Computed values

Crystal & Space group & Theory & Result & measured \\
\hline
Cs$_2$ZnGe$_3$Se$_8$ & P2$_1$2$_1$2$_1$ & r2SCAN+D4 & unit cell dimension a 7.604 angstrom; cell length b 12.717 angstrom; c-axis length 17.727 angstrom & a = 7.576, b = 12.619, c = 17.654 Å (293 K, diffraction, on the paper's own axes) \\
fcc Rh & - & r2SCAN & unit cell dimension a 3.800 angstrom & a = 3.8 Å (cubic close packed, electrolytically deposited) \\
K2Si2O5 & Cc & PBE & unit cell dimension a 16.810 angstrom; cell length b 11.399 angstrom; c-axis length 10.122 angstrom; angle between the a and c axes 116.64 deg & - \\
Cd$_4$As$_2$I$_3$ & Pa$\bar{3}$ & r2SCAN0 & unit cell dimension a 13.096 angstrom & a = 12.993 Å (single crystal, X-ray diffraction) \\
KEuSiS$_4$ & P2$_1$ & HSE06+D3 & unit cell dimension a 6.387 angstrom; cell length b 6.512 angstrom; c-axis length 8.370 angstrom; angle between the a and c axes 108.11 deg & - \\
scheelite CaWO$_4$ & - & r2SCAN & unit cell dimension a 5.240 angstrom & a = 5.242, c = 11.372 Å (scheelite, 298 K, X-ray diffraction) \\
rutile GeO2 & P42/mnm & r2SCAN+D4 & unit cell dimension a 4.398 angstrom; c-axis length 2.867 angstrom & a = 4.4, c = 2.9 Å (tetragonal) \\
wolframite-type MgWO4 & P2/c & B3LYP & unit cell dimension a 4.714 angstrom; cell length b 5.739 angstrom; c-axis length 4.959 angstrom; angle between the a and c axes 90.63 deg & a = 4.689, b = 5.675, c = 4.928 Å (wolframite, powder x-ray diffraction, on the paper's own axes) \\
chalcopyrite CdSnP$_2$ & I$\bar{4}$2d & HSE06+D3 & unit cell dimension a 5.856 angstrom; c-axis length 11.427 angstrom & a = 5.9, c = 11.518 Å (chalcopyrite, 298 K) \\
PtTe & R$\bar{3}$m & vdW-DF2 & unit cell dimension a 4.126 angstrom; c-axis length 21.996 angstrom & a = 3.961, c = 19.815 Å (ZrCl-type rhombohedral, 200 K, hexagonal setting, single crystal x-ray diffraction) \\
LaB6 & Pm-3m & rVV10 & unit cell dimension a 4.164 angstrom & a = 4.157 Å (single crystal, possible B vacancies, X-ray diffraction) \\
stephanite (Ag$_5$SbS$_4$) & - & r2SCAN-L & unit cell dimension a 7.849 angstrom; cell length b 12.401 angstrom; c-axis length 8.850 angstrom & a = 7.873, b = 12.467, c = 8.583 Å (diffraction, on the paper's own axes) \\
inverse Heusler Fe$_2$CoSi & F$\bar{4}$3m & RPBE & unit cell dimension a 5.647 angstrom & a = 5.64 Å (polycrystal, 295 K, powder X-ray diffraction) \\
LuAu$_2$ & I4/mmm & HSEsol & unit cell dimension a 3.616 angstrom; c-axis length 8.881 angstrom & a = 3.623, c = 8.875 Å (MoSi2 type) \\
Zn2Mo3O8 & P63mc & r2SCAN+D4 & unit cell dimension a 5.751 angstrom; c-axis length 9.887 angstrom & a = 5.776 Å (synchrotron powder diffraction) \\
Cs2Hg6S7 & P42nm & r2SCAN & unit cell dimension a 14.163 angstrom; c-axis length 4.218 angstrom & a = 14.063, c = 4.189 Å (tetragonal, 215 K) \\
CuAlTe$_2$ & I$\bar{4}$2d & r2SCANh & unit cell dimension a 6.048 angstrom; c-axis length 11.970 angstrom & a = 5.964, c = 11.78 Å (chalcopyrite) \\
CsCl-type RhGa & - & HSEsol & unit cell dimension a 2.974 angstrom & a = 3.01 Å (CsCl type) \\
TiCl4 & P21/c & PBE0 & unit cell dimension a 10.923 angstrom; cell length b 7.115 angstrom; c-axis length 10.912 angstrom; angle between the a and c axes 103.58 deg & - \\
TaPt$_3$ & P2$_1$/m & r2SCAN+D3 & unit cell dimension a 4.871 angstrom; cell length b 5.540 angstrom; c-axis length 9.284 angstrom; angle between the a and c axes 100.60 deg & - \\
rutile (TiO$_2$) & - & PBE & unit cell dimension a 4.644 angstrom; c-axis length 2.964 angstrom & a = 4.594 Å (rutile) \\
LaAgSb2 & P4/nmm & B3LYP & unit cell dimension a 4.452 angstrom; c-axis length 11.393 angstrom & a = 4.391, c = 10.848 Å (tetragonal ZrCuSi2-type, powder XRD) \\
NaFeO2 & Pna21 & PBEsol & unit cell dimension a 5.649 angstrom; cell length b 6.993 angstrom; c-axis length 5.394 angstrom & a = 5.672, b = 7.136, c = 5.377 Å (diffraction, on the paper's own axes) \\
tetragonal BiOCl & - & PBE+D3 & unit cell dimension a 3.906 angstrom; c-axis length 7.348 angstrom & a = 3.9, c = 7.38 Å (bismoclite, X-ray diffraction) \\